Computed values

Formula, Space group, Functional, Theoretical E_gap [eV], lab value
V₄CrRu₆Te (vanadium chromium ruthenium telluride), I4/mmm, DFT (r2SCAN), 0.0, -
lead metastannate (PbSnO₃), Imma, G0W0 with spin-orbit coupling, 3.1, "PbSnO3 (Fd-3m): band gap 2.8 eV (powder, UV-vis diffuse reflectance)"
Zr₅TiMo₁₂O₄₇Se, P1, hybrid DFT (HSE06), 2.5, -
ScSbTe₃, Pnma, HSE06+D3, 1.1, -
LuYCl₆ (lutetium yttrium chloride), Fdd2, hybrid DFT (HSE06), 6.2, -
Sr2MgZnSb2F2, P-4m2, hybrid DFT (HSE06), 1.6, -
ZnSc₃InGa₄TiO₁₅, C2, DD-RSH-CAM with spin-orbit coupling, 5.7, -
Ba₃MgSi₂O₈, P-3m1, DFT (r2SCAN), 5.5, -
Zn₂SnSiN₄, Pna2₁, hybrid DFT (HSE06), 2.9, -
Ba₆Ga₂TeO₁₂, C2/m, hybrid DFT (HSE06), 4.1, -
Mg-Rh-Pb compound MgRh₂Pb₂, P-3m1, DFT (r2SCAN), 0.0, -
KMgAlH₆ (potassium magnesium aluminum hydride), P-31c, r²SCANh, 4.2, -